Simulation summary

| formula | space group | system | theory | remark | result | measured |
|---|---|---|---|---|---|---|
| Hg2CuBSe2S2 | Pmn21, #31 | - | r²SCAN | - | volume 21 Å³/atom | - |
| ZnRbP | P63/mmc, #194 | - | MACE-MPA-0 (machine-learned potential) | - | elastic constant C44 14.70 GPa; Poisson's ratio (Hill average) 0.233; longitudinal speed of sound in a polycrystal 4.147 km/s; transverse speed of sound in a polycrystal 2.446 km/s; elastic Debye temperature 267.5 K | - |
| RhLaAs | I41md, #109 | - | PET-OMat-S (machine-learned potential) | - | lowest optical phonon at the zone centre (negative if imaginary) 49.57 cm⁻¹ | - |
| Sn4NiPd | P4/mmm, #123 | - | PBEsol | - | formation energy -0.3 eV/atom | - |
| SnTa2 | I4/mmm, #139 | - | HSEsol | - | volume 18 Å³/atom | - |
| BaSe3 | P4/mbm | - | HLE16 | - | calculated smallest direct gap 1.284 eV | BaSe3 (P-421m): smallest direct gap = 1.7 eV (powder, optical absorption edge) |
| In2MgCu2Se5 | Cm, #8 | - | r²SCAN | - | density 5.166 g/cm³; mean distance to the nearest neighbour 2.470 Å; lattice constant a 21.50 Å; lattice constant b 4.149 Å; lattice constant c 5.805 Å; β of the conventional cell 105.6 ° | - |
| ReSSe | P-3m1 | - | optB88-vdW | - | volume 19 Å³/atom | - |
| Ni2Co2Ru | R-3m, #166 | - | r²SCAN | - | lowest optical phonon at the zone centre (negative if imaginary) 81.43 cm⁻¹ | - |
| LaPdSi | P-6m2 | -2.4% uniaxial strain along [1-100] | HISS+SOC | - | volume 22 Å³/atom | - |
| SnGeSiO6 | P312, #149 | (0001) in-plane biaxial strain of -3% | DD-r2SCANH | - | calculated band gap 6.3 eV | - |
| Ti2InC | R3m, #160 | - | r²SCAN | without LO-TO splitting | highest zone-center phonon 633 cm-1 | - |
| Cu3AsS4 | P-43m, #215 | (111) in-plane biaxial strain of +3%, no out-of-plane cell relaxation | HSE06 | doubtful | calculated smallest direct gap 0.757 eV | unstrained Cu3AsS4 (Pmn21): smallest direct gap = 1.44 eV (optical and photocurrent spectra) |
| Ca3BPO3 | P63/mmc, #194 | - | PET-MAD-S 1.6 (machine-learned potential) | - | bulk modulus 72 GPa | - |
| AlInSrSe4 | P4/nbm, #125 | - | r²SCAN | - | static dielectric constant 9 | - |
| Na2MgZnB2N4 | C222 | - | RPA@r2SCAN | - | formation energy -0.6 eV/atom | - |